Simulation summary

| Compound | Symmetry | Case | Theory | Remark | Result | observed |
|---|---|---|---|---|---|---|
| 4H-SiC | P63mc | - | OFR2 | - | atomic volume 10.4 Å³ per atom | SiC (R3m): volume = 10.36 Å³/atom (diffraction) |
| ordered MgS0.5Te0.5 | R3m | +4.5% biaxial strain parallel to (0001) | LAK | - | theoretical band gap Eg 2.34 eV | - |
| LaSeO3H | P2_1/m | - | r2SCAN+D4 | - | atomic volume 18.9 Å³ per atom | - |
| VGaF6 | R-3 | - | PBEsol | - | GH 39.34 GPa; E_Hill 84.73 GPa; c11 74.09 GPa; c12 -17.92 GPa; c13 30.48 GPa; c33 114.6 GPa | - |
| ordered GaP0.6Sb0.4 | R3m | - | HSE06 | doubtful: the gap is so narrow that the bands may be inverted | electron effective mass m* 0.13 m₀ | - |
| Mg4IrCu | I422 | - | PBEsol | - | c33 135.7 GPa; c44 41.87 GPa; ν (Hill average) 0.270; polycrystalline P-wave velocity 4.763 km/s; polycrystalline shear wave velocity 2.674 km/s; θD^el 338.9 K | - |
| ZnPbSb2 | I-42d | - | PBEsol | - | E_f 0.10 eV atom⁻¹ | - |
| ScGaAl2N4 | R3m | - | LAK | - | electron effective mass m* 1.85 m₀ | - |